{"compound": "FeMnO3", "space_group": "P21/m", "method": "HSE06", "magnetization M [μB/atom]": 1.40}
{"compound": "Ta4TiCrFe2", "space_group": "P4/mmm", "system": "cell parameters taken from Ta4TiNbFe2", "method": "rMS-RPBEl", "magnetization M [μB/atom]": 0.11}
{"compound": "CaEuFe4Si4", "space_group": "Cmmm", "system": "-2% biaxial strain parallel to (010)", "method": "PBEsol", "magnetization M [μB/atom]": 0.98}
{"compound": "quaternary Heusler CrFeCoGe", "system": "-0.8% biaxial strain parallel to (001)", "method": "LDA", "magnetization M [μB/atom]": 0.75, "experiment": "unstrained CrFeCoGe (F-43m): saturation moment per atom = 0.7625 μB (polycrystal, 1.8 K, VSM)"}